Simulation summary

[r²SCAN+D3(BJ)] chalcopyrite CdGeAs2 [I-42d], In substituting for Ge, 1 in 8: calculated gap between filled and empty levels = 0.000 eV
[EV93] TlCdInBr6, (11-20) film, about 10 Å thick, with Cl for the outermost Br: electron affinity = 3.56 eV
[r²SCAN+D3(BJ)-ATM] V₂Ti₂O₇(010) slab [C2/m], 12.8 Å thick layer: density of states within about 0.2 eV of the Fermi level = 0.301 states/eV per atom, spin polarisation near the Fermi level = 99.99 %, largest spin moment on one atom = 1.821 μB
[DFT (PBEsol)] Ba₂Nb₅O₉ [P4/mmm]: density of states within about 0.4 eV of the Fermi level = 0.213 states/eV per atom
[DFT (PBEsol)] Fe₂P₂O₇(010) slab [C2/m], 11.9 Å thick layer (remark: doubtful: the cells may differ in a second way, such as a distortion that only some of them made, so their differences needn't come from the stated change): ionization energy = 4.77 eV
[r2SCAN meta-GGA] chalcopyrite CdSnSb₂(110) slab, 13.8 Å thick layer: ionization energy = 4.78 eV
[HSE06 hybrid DFT] Rh₈Cu(110) slab [I4/mmm], 5.6 Å thick layer: work function = 4.86 eV
[HSE06 hybrid DFT] β-Ga2Se3 [Cc], Sc substituting for Ga (site 2 of 2), 1 in 20: substitution energy = -2.05 eV
[r2SCAN meta-GGA] Cs₂SiH₆ [P-3m1], neutral Si-site vacancy, pure-element reservoirs, 54-atom supercell: formation energy = 2.20 eV
[r2SCAN meta-GGA] Au5Ni4 [I4/mmm]: net magnetic moment = 0.24 μB/atom
[SCAN+rVV10] AgNO₃ [P2₁2₁2] (remark: doubtful: it relaxed to a cell whose proportions differ from the given one's by over 8%): volume = 12.6 Å³/atom; vs lab value: AgNO3 (Pbca): volume 12.97 Å³/atom (diffraction)
[TM] Mg7CuO8 [P4/mmm] (remark: doubtful: a missing or small moment may come from starting with too little spin, or none): density of states within about 0.4 eV of the Fermi level = 0.142 states/eV per atom
[DFT (PBEsol)] NpTe(110) slab [Fm-3m], 8.6 Å thick layer: mean distance to the nearest neighbour = 3.031 Å, distance between the film's outermost nuclei = 7.028 Å, shortest distance between two atoms = 2.981 Å
[BEEF-vdW] Ta₄VN₅ [P-6m2], neutral B interstitial, 40-atom host supercell: density of states within about 0.4 eV of the Fermi level = 0.203 states/eV per atom
[r2SCAN meta-GGA] Ba₃MnGe₂O₈ [P-3m1], neutral antisite Mn on the Ge sublattice, 28-atom host supercell: net spin moment of the cell = 13 μB, largest spin moment on one atom = 4.527 μB
[r2SCAN meta-GGA] CrB-type YGe [Cmcm], (100) surface, 4.2 Å film: density of states within about 0.2 eV of the Fermi level = 0.542 states/eV per atom